DFT (LDA) predicts that P_Se in TeSe in P3_221 (under +1.6% of biaxial strain in the (0001) plane, 1 in 12) has a ΔE_sub of 0.6 eV. Measurements on Fe2AlB2 (Cmmm) find a = 2.926, b = 11.032, c = 2.868 Å (powder XRD, on the paper's own axes). DFT-PBE predicts that Fe2AlB2 in Cmmm has an a of 2.915 angstrom, a cell length b of 11.02 angstrom and a lattice constant c of 2.853 angstrom. PBE+D3(BJ) predicts that I_S (site 2 of 2) in tantalum disulfide in R-3m (1 in 16) has an a of 3.372 angstrom, a lattice constant c of 35.85 angstrom, a mean distance between the dopant and its 3 nearest neighbours of 2.858 angstrom and a change in average atomic volume of 4.526 %. MACE-MPA-0 (machine-learned potential) gives YScIn2N4 in R-3m a bulk modulus B_0 of 136 GPa. DFT-PBEsol predicts that N substituting for O (site 4 of 4) in KLaTi2O6 in Pmm2 (1 in 24) has a M_tot per cell of 1 Bohr magnetons and a largest atomic spin magnetic moment of 0.525 Bohr magnetons. PET-MAD-S 1.6 (machine-learned potential) predicts that Zn substituting for Ag in Ca4Ag2PbBi in R-3m (1 in 8) has a ΔE_sub of 0.2 eV. DFT (r2SCAN) gives CsTlClI in P4mm a calculated band gap of 2.9 eV. DFT (r2SCAN) predicts that a (10-10)-oriented film of molybdenum phosphide (about 14 Å thick, with C for the outermost P) has a work function Φ of 4.2 eV.